Formula, Space group, Case, Method, Remark, Result, lab value
tetragonal Pb2Rh2O5, "P4/mmm, tetragonal", -, SCAN, -, calculated band gap 0.0 eV, -
orthorhombic NbWO4, "Cmmm, orthorhombic", "+2.4% biaxial strain in the (001) plane, other dimensions held", GGA-PBE, -, "density of states within about 0.2 eV of the Fermi level 0.516 states/eV per atom; energy relative to the unstrained cell 24.18 meV/atom; mean in-plane stress, positive in tension 13.48 GPa", -
cubic ThPdSn, "F-43m, cubic", -, GGA-PBEsol, -, lowest optical phonon at the zone centre (negative if imaginary) 133.9 cm⁻¹, -
C40 MoSi2, -, +3.6% biaxial strain in the (0001) plane, PET-OMAD-S (machine-learned potential), -, volume 14 Å³ per atom, unstrained MoSi2 (I4/mmm): volume 13.42 Å³/atom (diffraction)
orthorhombic CuGaSn2O6, "Pmm2, orthorhombic", -, r²SCAN, doubtful: it includes the strain energy of another functional's geometry, formation energy -1.4 eV per atom, -
rhombohedral Sc2BiAlO6, "R3, rhombohedral", -, MACE-MPA-0 (machine-learned potential), -, shear modulus (Hill average) 60.90 GPa; Young's modulus (Hill average) 161.5 GPa; elastic constant C11 259.6 GPa; elastic constant C12 131.8 GPa; elastic constant C13 101.6 GPa; elastic constant C33 217.4 GPa, -
orthorhombic Nb2CN, "Imm2, orthorhombic", +3% biaxial strain in the (010) plane, r²SCAN, -, volume 12 Å³ per atom, -
tetragonal VZrC2, "P4/nmm, tetragonal", -, r²SCAN, doubtful: it includes the strain energy of another functional's geometry, formation energy -0.6 eV per atom, -
monoclinic CrTaN2, "Cm, monoclinic", on the lattice of CrMoN2, HSE03, -, calculated band gap 0.0 eV, -
hexagonal LiCu2, "P6/mmm, hexagonal", -, PET-OMat-S (machine-learned potential), -, volume 13 Å³ per atom, -
cubic Sn7Ge, "P-43m, cubic", +0.75% biaxial strain in the (110) plane, DFT-LDA, -, volume 32 Å³ per atom, -
HfTi2Ta3N6, Pmm2, -1.5% uniaxial strain along [001], r²SCAN, -, volume 10 Å³ per atom, -